DFT results

C3 Si2 (R3m) | DFT-PBEsol | lattice parameter a 2.991 Å | c-axis lattice parameter 37.52 Å
pyrophanite (MnTiO3) (R-3) | DFT-PBE | lattice parameter a 5.142 Å | c-axis lattice parameter 14.33 Å; vs observed: a = 5.155, c = 14.18 Å (pyrophanite, ilmenite type, 298 K, X-ray diffraction)
AgAl4 (P-6m2), Sn substituting for Al (site 3 of 5), 1 in 32 | DFT-PBEsol | lattice parameter a 2.889 Å | c-axis lattice parameter 22.97 Å | ⟨dNN⟩ (dopant site, 12-fold coordination) 2.930 Å | relative change in volume per atom 1.655 %
Al2 N5 Sc2 Y1 (R-3m) | DFT-PBEsol | lattice parameter a 3.123 Å | c-axis lattice parameter 37.80 Å
alpha-GeTe (R3m), Bi substituting for Te, 1 in 16 | DFT-PBE | lattice parameter a 4.214 Å | c-axis lattice parameter 10.88 Å | ⟨dNN⟩ (dopant site, 3-fold coordination) 2.890 Å | relative change in volume per atom -0.510 %
MnBiSbTe4 (R3m) | PBE+D3(BJ) | lattice parameter a 4.243 Å | c-axis lattice parameter 40.10 Å | mass per unit volume 7.141 g cm⁻³ | mean nearest-neighbour (NN) spacing 2.951 Å | mean interlayer spacing ⟨d⟩ 13.37 Å
K1 Mo3 S3 (P63/m) | DFT (LDA) | lattice parameter a 8.518 Å | c-axis lattice parameter 4.368 Å; vs observed: a = 8.82, c = 4.44 Å
Ga1 Sb1 Te3 (R3m) | PBE+D3(BJ) | lattice parameter a 4.124 Å | c-axis lattice parameter 29.11 Å | mass per unit volume 6.673 g cm⁻³ | mean nearest-neighbour (NN) spacing 2.901 Å | mean interlayer spacing ⟨d⟩ 9.704 Å
Ge2 Ir1 Ni1 Pd2 (P4/nmm) | DFT-PBEsol | lattice parameter a 3.716 Å | c-axis lattice parameter 12.51 Å | mass per unit volume 11.71 g cm⁻³ | mean nearest-neighbour (NN) spacing 2.418 Å | closest atom–atom distance 2.363 Å
Si1 Sn1 (R3m), gallium on the silicon site (GaSi) (site 5 of 5), 6.67% Ga | DFT-PBE | lattice parameter a 4.244 Å | c-axis lattice parameter 53.59 Å | ⟨dNN⟩ (dopant site, 4-fold coordination) 2.614 Å | relative change in volume per atom 0.429 %
C5 Ta4 Zr1 (R-3m), boron on the carbon site (BC) (site 3 of 3), 5% B | DFT-PBEsol | lattice parameter a 3.175 Å | c-axis lattice parameter 38.89 Å | ⟨dNN⟩ (dopant site, 6-fold coordination) 2.254 Å | relative change in volume per atom 0.410 %
As5 Ga4 In1 (Cm) | DFT-PBE | lattice parameter a 7.164 Å | lattice parameter b 4.139 Å | c-axis lattice parameter 17.11 Å
C3 Ge1 Si3 Sn1 (P3m1) | DFT-r2SCAN | lattice parameter a 3.382 Å | c-axis lattice parameter 11.38 Å
Ga1 In1 S3 (R32) | DFT-PBE | lattice parameter a 6.451 Å | c-axis lattice parameter 17.30 Å | mass per unit volume 4.486 g cm⁻³ | mean nearest-neighbour (NN) spacing 2.508 Å | closest atom–atom distance 2.455 Å
Ba1 O6 Pb1 Sn2 (Amm2), fluorine on the oxygen site (FO) (6-fold site), 16.7% F | DFT-r2SCAN | lattice parameter a 8.852 Å | lattice parameter b 5.894 Å | c-axis lattice parameter 5.921 Å | ⟨dNN⟩ (dopant site, 2-fold coordination) 2.362 Å | relative change in volume per atom 10.94 %
Mg5 O6 Zn1 (Cmmm), copper on the magnesium site (CuMg) (site 3 of 3), 1 in 20 | DFT-PBEsol | lattice parameter a 4.210 Å | lattice parameter b 12.61 Å | c-axis lattice parameter 4.255 Å | ⟨dNN⟩ (dopant site, 6-fold coordination) 2.130 Å | relative change in volume per atom 0.081 %
baddeleyite (zirconia), nitrogen on the oxygen site (NO) (4-fold site), 12.5% N | DFT-PBE | lattice parameter a 5.189 Å | lattice parameter b 5.284 Å | c-axis lattice parameter 5.427 Å | ⟨dNN⟩ (dopant site, 4-fold coordination) 2.280 Å | relative change in volume per atom 1.725 %
Ni3 Pd1 Ru4 Si4 (Pm) | DFT-r2SCAN | lattice parameter a 5.236 Å | lattice parameter b 3.931 Å | c-axis lattice parameter 7.246 Å
F8 Mn1 Ni3 (P2/m) | DFT-PBEsol | lattice parameter a 4.684 Å | lattice parameter b 3.090 Å | c-axis lattice parameter 9.364 Å
AsPS3 (P21/c) | PBE+D3(BJ) | lattice parameter a 4.140 Å | lattice parameter b 9.398 Å | c-axis lattice parameter 11.80 Å
In1 Li2 Pd1 (F-43m), lead on the indium site (PbIn), 1 in 8 | DFT-PBEsol | lattice parameter a 6.322 Å | ⟨dNN⟩ (dopant site, 8-fold coordination) 2.765 Å | relative change in volume per atom 0.794 %
Ge1 N8 Si5 (Pm) | DFT-PBE | lattice parameter a 7.718 Å | lattice parameter b 2.955 Å | c-axis lattice parameter 7.741 Å
Pt3TeSe5 (P31m), Fe substituting for Pt, 1 in 9 | rev-vdW-DF2 | lattice parameter a 6.589 Å | c-axis lattice parameter 5.038 Å | ⟨dNN⟩ (dopant site, 6-fold coordination) 2.430 Å | relative change in volume per atom -1.550 %
Ga4 Pt1 (Ccce) | DFT-PBEsol | lattice parameter a 5.472 Å | lattice parameter b 11.55 Å | c-axis lattice parameter 5.545 Å | mass per unit volume 8.979 g cm⁻³ | mean nearest-neighbour (NN) spacing 2.571 Å | closest atom–atom distance 2.571 Å